Task: estimate the PBEsol+D3(BJ) result for a Bi atom occupying a Te lattice site (Bi_Te) (site 1 of 2) in Al2Te2BrI (Cm) (on 1 of 12 sublattice sites) (remark: doubtful: it includes the strain energy of another functional's geometry).
Answer: substitution energy 1.88 eV

Q: What does MACE-MPA-0 (machine-learned potential) give for the (10-10) surface of VNi3 (P63/mmc) (8.5 Å film)?
A: The surface energy σ is 2.59 J m⁻².

Q: What does WC give for a Sn atom occupying an Al lattice site (Sn_Al) (next to 4 N) in Al5N4As (Cm) (on 1 of 15 sublattice sites) (remark: doubtful: it includes the strain energy of another functional's geometry)?
A: The substitution energy is 4.36 eV.

Q: What does GGA-PBEsol give for a (10-10)-oriented surface of In2Sn7 (P-31m) (film thickness 4.9 Å)?
A: The mean nearest-neighbour distance is 3.116 Å, the vertical distance between the film's topmost and bottommost nuclei is 3.191 Å and the closest atom–atom distance is 3.005 Å.

Q: What does GGA-PBEsol give for LiPb5Cd2Te8 (P1) (dopants far apart)?
A: The shortest Li–Li distance is 7.693 Å.

Task: estimate the r²SCAN result for a (110)-oriented surface of chalcopyrite CdSiP2 (film thickness 10.0 Å).
Answer: surface energy σ 0.81 J m⁻²

Q: What does HSE give for La3Y6In9Bi2Te16 (P1) (closely spaced dopants)?
A: The computed energy gap between occupied and unoccupied states is 0.000 eV.

Q: What does GGA-PBEsol give for neutral Cd on the Zn site (Cd_Zn) (site 1 of 2) in MgCd3Zn2O6 (Cm) (vs. pure elements, 24 atoms/cell)?
A: The formation energy E_f is 1.12 eV.

Q: What does PBEsol+DMFT give for Ge substituting for Al in YMnAlS4 (Imma) (1 in 4) (remark: not the ground state)?
A: The largest long-lived d-shell local moment in the paramagnetic state is 4.763 Bohr magnetons and the maximum short-time (τ = 0) d-shell moment is 4.788 Bohr magnetons.

Q: What does GGA-PBEsol give for a (100)-oriented surface of LaIrRhAs2 (P4/nmm) (film thickness 6.5 Å)?
A: The E_vac − E_F is 4.00 eV.

Q: What does r²SCAN+D3(BJ) give for the (010) surface of SrMg5In2 (Immm) (8.7 Å film)?
A: The surface energy σ is 0.77 J m⁻².

Q: What does PET-OMat-S (machine-learned potential) give for Co substituting for Ir in Sc6IrTe2 (P31m) (1 in 6)?
A: The substitution energy is 1.43 eV.

Q: What does HSE give for Zn2Al3GaSe4S4 (P222)?
A: The computed energy band gap is 2.95 eV.

Q: What does GGA-PBEsol give for a (100)-oriented surface of In5P3As2 (C2) (film thickness 4.7 Å)?
A: The E_vac − E_F is 4.29 eV.

Task: estimate the r²SCAN result for Y4SiSeS2 (P2/m).
Answer: unit-cell parameter a 6.923 Å, lattice parameter b 4.015 Å and cell parameter along the c axis 7.003 Å

Q: What does HSE give for a (101)-oriented surface of Co8Sn (I4/mmm) (film thickness 9.7 Å) (remark: doubtful: it includes the strain energy of another functional's geometry)?
A: The surface energy σ is 1.50 J m⁻².

Q: What does HSE give for a (100)-oriented surface of K4AgCl5 (I4) (film thickness 19.1 Å)?
A: The E_vac − E_VBM is 6.19 eV.

Q: What does rVV10 give for the (110) surface of Nb2Rh2InSb (I-42d) (8.7 Å film)?
A: The E_vac − E_F is 4.43 eV.

Q: What does GGA-PBEsol give for a (110)-oriented surface of Zr3Te (P4/mmm) (film thickness 10.5 Å)?
A: The surface energy σ is 1.39 J m⁻².

Q: What does r²SCAN give for a Sb atom occupying a Si lattice site (Sb_Si) in zircon-type ZrSiO4 (on 1 of 6 sublattice sites)?
A: The unit-cell parameter a is 6.665 Å, the cell parameter along the c axis is 6.166 Å, the average distance from the dopant site to its 4 nearest neighbors is 1.919 Å and the relative change in volume per atom is 4.242 %.

Q: What does GGA-PBEsol give for a neutral Pd interstitial (Pd_i) in YPtPdIn (P63mc) (supercell size: 32 atoms)?
A: The density of states within about 0.4 eV of the Fermi energy is 0.499 states/eV per atom.

Task: estimate the TM result for Te substituting for As (site 1 of 2) in Ga2Al2PAs3 (Fmm2) (1 in 12) (remark: doubtful: it includes the strain energy of another functional's geometry).
Answer: substitution energy 1.09 eV

Measurements on NaGaO2 (Pna21) find a volume of 13.12 Å³/atom (diffraction).
Q: What does HSE give for beta-NaGaO2?
A: The mean atomic volume is 13.2 Å^3/atom.

Q: What does PBE0-1/3 give for Ca2CoWO6 (P21/c)?
A: The computed widest DOS gap near the Fermi level E_F is 4.940 eV, the computed energy gap between occupied and unoccupied states is 4.940 eV and the maximum local spin moment is 2.726 Bohr magnetons.

Q: What does TM give for an Al atom occupying a Ge lattice site (Al_Ge) (site 5 of 5) in Sn3Ge5Si4 (Cm) (on 1 of 15 sublattice sites) (remark: doubtful: it includes the strain energy of another functional's geometry)?
A: The substitution energy is 0.33 eV.

Q: What does MS-PBEl give for an Y atom occupying a Zr lattice site (Y_Zr) (site 2 of 3) in Zr3TiSb2As2 (P3m1) (on 1 of 12 sublattice sites)?
A: The density of states within about 0.4 eV of the Fermi energy is 0.387 states/eV per atom.

Task: estimate the HSE result for a (11-20) film of Mg2YAs2 (about 11 Å thick (on the ordered crystal's own axes)).
Answer: density of states within about 0.2 eV of the Fermi energy 0.373 states/eV per atom

Task: estimate the r²SCAN+SOC result for a neutral Ag-on-Au antisite (site 1 of 3) in Sr2Au4AgGa3 (C222) (30-atom cell, from the pure elements) (remark: doubtful: it includes the strain energy of another functional's geometry).
Answer: formation energy E_f 0.60 eV

Task: estimate the WC result for neutral Pd on the Zn site (Pd_Zn) (8-fold site) in HfPdZn4 (P4/mmm) (supercell size: 24 atoms).
Answer: density of states within about 0.4 eV of the Fermi energy 0.463 states/eV per atom

Task: estimate the optB86b-vdW result for Fe3Co2Pt3Ni4 (Pm).
Answer: density of states within about 0.4 eV of the Fermi energy 0.894 states/eV per atom, spin polarisation of the electronic states near the Fermi level -44.70 % and maximum local spin moment 2.849 Bohr magnetons

Q: What does MACE-MPA-0 (machine-learned potential) give for Y5Ta2O12 (C2/m)?
A: The polycrystalline shear modulus in the Voigt-Reuss-Hill approximation is 62.10 GPa, the E_VRH is 163.1 GPa, the ω_max(Γ) of the simulation cell is 680.6 cm^-1, the Poisson's ratio from the Hill-averaged bulk and shear moduli is 0.314, the v_L (polycrystal) is 5.987 km s⁻¹ and the isotropic aggregate V_S is 3.120 km s⁻¹.

Q: What does LDA give for the neutral Ag vacancy (V_Ag) (site 4 of 4) in Ag4CuIn (P3m1) (supercell size: 24 atoms)?
A: The density of states within about 0.4 eV of the Fermi energy is 0.288 states/eV per atom.